First-principles data

Q: What does HSE06 give for PuMnCsF$_6$ (P312)?
A: The calculated band gap is 3.72 eV.

Q: What does r²SCAN+rVV10 give for Fe(BC$_4$N$_4$)$_2$·2H$_2$O (I$\bar{4}$2d)?
A: The energy of formation is -0.08 eV per atom.

Task: estimate the r²SCAN result for Zn$_5$Au$_6$Mg (Immm).
Answer: unscreened plasma energy of free electrons 8.34 eV, least unscreened plasma energy over polarisations 7.91 eV, plasmonic quality −ε1/ε2 at 633 nm 0.85, sunlight absorbed by an opaque piece 18 %, daylight through a 10 nm film 22 % and width of hyperbolic range 0.00 eV

Task: estimate the r²SCAN+U+rVV10 result for CrOF (Pmmn).
Answer: field gradient Vzz (Cr) 1.31 ×10²¹ V/m², field gradient's asymmetry (Cr) 0.21, quadrupole coupling size (Cr) 4.74 MHz, highest NQR line (Cr) 2.39 MHz, field gradient Vzz (O) -1.91 ×10²¹ V/m² and field gradient's asymmetry (O) 0.99

Q: What does r²SCAN give for Ca2CuP (Amm2)?
A: The resistivity times mean free path along worst axis is 92.9 ×10⁻¹⁶ Ω m².

Task: estimate the r²SCAN shifted to the HSE06 gap result for 1:2 ordered perovskite Nb$_2$MgBa$_3$O$_9$.
Answer: onset of direct absorption at 1 per μm 4.64 eV, calculated onset above band gap 0.37 eV, onset of direct absorption at 10 per μm 4.92 eV, direct absorption at 589 nm 0.00 per μm and efficiency of an ideal solar cell 0.5 μm thick by direct absorption 0.0 %

Q: What does r²SCAN shifted to the HSE06 gap give for TlPF$_6$ (R$\bar{3}$)?
A: The refractive index at long wavelengths is 1.54, the electronic permittivity is 2.37, the refractive index at 589 nm is 1.55, the birefringence at long wavelengths is 0.013, the birefringence at 589 nm is 0.014 and the Abbe number is 57.

Task: estimate the r²SCAN shifted to the HSE06 gap result for ZrCdNa$_2$S$_4$ (P2/m).
Answer: refractive index at 589 nm (nearly perpendicular to the ab plane) 2.49, refractive index at 589 nm (along b) 2.78 and refractive index at 589 nm (at 7° from a) 2.86

Task: estimate the r²SCAN result for Al$_2$CaSb$_2$O$_7$ (R32).
Answer: bulk modulus 68 GPa

Q: What does r²SCAN+rVV10 give for CsHg2InCl4 (P1)?
A: The calculated band gap is 2.49 eV.

Task: estimate the r²SCAN result for Ag4Al7 (C2/m).
Answer: width of hyperbolic range 0.00 eV and mean interband ε2 from 800 to 2500 nm 78

Task: estimate the r²SCAN with spin–orbit coupling result for TaLi$_5$O$_5$ (C2/c).
Answer: valence spin splitting 0.00 meV, valence spin splitting coefficient α 0.00 eV Å, conduction spin splitting 0.00 meV and conduction spin splitting coefficient α 0.00 eV Å

Task: estimate the r²SCAN+U result for Ni$_5$Mg$_3$O$_8$ (R$\bar{3}$m).
Answer: shear modulus 117 GPa, Young's modulus 292 GPa, Poisson ratio 0.25, density 5.56 g/cm³, hydrostatic bulk modulus 191 GPa and universal anisotropy index 0.01

Task: estimate the r²SCAN result for Ga$_4$Cu$_3$Sc$_2$ (Cmce).
Answer: absorption of a small sphere in water (400 to 700 nm) 19 μm²/μm³ and absorption of a small sphere in water (700 to 1350 nm) 4.6 μm²/μm³

Task: estimate the r²SCAN+U+rVV10 result for CrP$_5$O$_{15}$ (Pc).
Answer: net moment 0.00 μB per atom

Task: estimate the r²SCAN+rVV10 shifted to the HSE06 gap result for CdHgSeS (R3m).
Answer: refractive index at long wavelengths 2.83, electronic permittivity 8.00, refractive index at 589 nm 2.77, birefringence at long wavelengths 0.157, birefringence at 589 nm 0.017 and onset of direct absorption at 1 per μm 0.71 eV

Task: estimate the r²SCAN result for CuNbSi$_2$ (P4/nmm).
Answer: mean Bader basin volume (Nb) 13.9 Å³, mean Bader basin volume (Cu) 11.7 Å³ and mean Bader basin volume (Si) 15.1 Å³

Task: estimate the r²SCAN result for Rh$_3$Mg$_2$Y (P$\bar{3}$m1).
Answer: energy of formation -0.63 eV per atom

Q: What does r²SCAN+rVV10 give for C12H8S4 (P-1)?
A: The hole mass (at 4° from [011]) is 2.8 m_e, the hole mass (at 6° from [101]) is 8.8 m_e and the hole mass (at 6° from [110]) is 13 m_e.

Task: estimate the r²SCAN+U result for AgCuS$_2$O$_8$ (R$\bar{3}$).
Answer: calculated band gap 0.46 eV

Q: What does HSE06 give for Al$_2$TeSCl$_2$ (Cm)?
A: The calculated least direct gap is 3.17 eV, the calculated band gap with spin-orbit coupling is 3.09 eV and the calculated least direct gap with spin-orbit coupling is 3.09 eV.

Q: What does r²SCAN give for Ni$_2$CaGe$_2$ (I4/mmm)?
A: The plasma frequency is 5.32 eV, the rms Fermi velocity is 5.51 ×10⁵ m/s, the resistivity times mean free path is 9.82 ×10⁻¹⁶ Ω m², the lowest plasma frequency is 5.30 eV, the highest plasma frequency is 5.34 eV and the resistivity times mean free path along best axis is 9.11 ×10⁻¹⁶ Ω m².

Q: What does r²SCAN+rVV10 give for (NH4)2SiF6 (P63mc)?
A: The volume is 7.6 Å³ per atom.
As measured, it has a volume of 8.50 Å³/atom (290 K, diffraction).

Task: estimate the r²SCAN+rVV10 result for Sn$_7$Ba$_6$S$_{20}$ (C2/c).
Answer: electron mass (along c) 0.52 m_e, electron mass (along b) 1.3 m_e and electron mass (normal to the bc plane) 7.4 m_e

Q: What does r²SCAN+rVV10 give for AgSrBaSb (F$\bar{4}$3m)?
A: The shear modulus is 21.5 GPa, the Young's modulus is 53.6 GPa, the Poisson ratio is 0.25, the density is 5.72 g/cm³, the hydrostatic bulk modulus is 35.4 GPa and the universal anisotropy index is 0.09.

Q: What does HSE06 give for TaNiBiO$_6$ (P4$_2$nm)?
A: The calculated band gap is 2.60 eV.

Task: estimate the HSE06 result for PuAgLi$_2$Cl$_8$ (P$\bar{1}$).
Answer: calculated band gap 1.49 eV

Q: What does r²SCAN+rVV10 give for ThNa$_4$S$_4$ (C2/m)?
A: The mean electron mass is 1.40 electron masses.

Q: What does HSE06 give for Tl2SrNpBr8 (P2/m)?
A: The calculated least direct gap is 2.05 eV.

Task: estimate the r²SCAN result for Os$_2$Ca$_2$O$_7$ (C2).
Answer: nearest neighbours (Os–O) 1.88 Å and nearest neighbours (Ca–O) 2.22 Å

Task: estimate the r²SCAN result for Mg3NiIn (Pmma).
Answer: volume 19.2 Å³ per atom

Task: estimate the r²SCAN result for Ag$_7$Cu$_2$Pd$_2$ (C2/m).
Answer: energy of formation 0.04 eV per atom